Task: estimate the LAK result for monoclinic Ir3SeTe5 [Cm] ((010) in-plane biaxial strain of -0.8%).
Answer: average volume per atom 24.3 Å³/atom

Task: estimate the HSE06@PBE result for orthorhombic GeHfO4 [Cmmm] (lattice fixed to that of HfSiO4).
Answer: computed electronic band gap 3.77 eV

Q: What does GFN1-xTB (tight binding) give for W2Se3S [Cm] (-1.5% biaxial strain in the (100) plane)?
A: The computed min. direct gap is 1.569 eV.

Q: What does DFT (PBE) give for trigonal AuCoSn2 [P-3m1]?
A: The bulk elastic modulus is 99 GPa.

Task: estimate the r2SCAN meta-GGA result for tetragonal O6RuSr2Zr [I4/m] ((001) in-plane biaxial strain of -3%).
Answer: strain along the (001) plane normal 2.065 %

Q: What does DFT (PBE) give for cubic OZn [F-43m]?
A: The average volume per atom is 12.4 Å³/atom.
Measurements on OZn (P63mc) find a volume of 11.90 Å³/atom (298 K, diffraction).

Task: estimate the HSE06@PBE result for monoclinic AgAsHgS3 [Cc] ((001) in-plane biaxial strain of -0.5%).
Answer: computed min. direct gap 2.215 eV
Experiment gives unstrained AgAsHgS3 (Cc) a band gap of 1.9 eV (powder).

Q: What does DFT (PBEsol) give for monoclinic CSe4Sn [C2/m]?
A: The ρ is 5.192 g/cm^3, the mean nearest-neighbour (NN) spacing is 2.155 Å, the length of lattice vector a is 10.71 Å, the length of lattice vector b is 6.356 Å, the length of lattice vector c is 8.512 Å and the cell angle beta (conventional cell) is 99.45 °.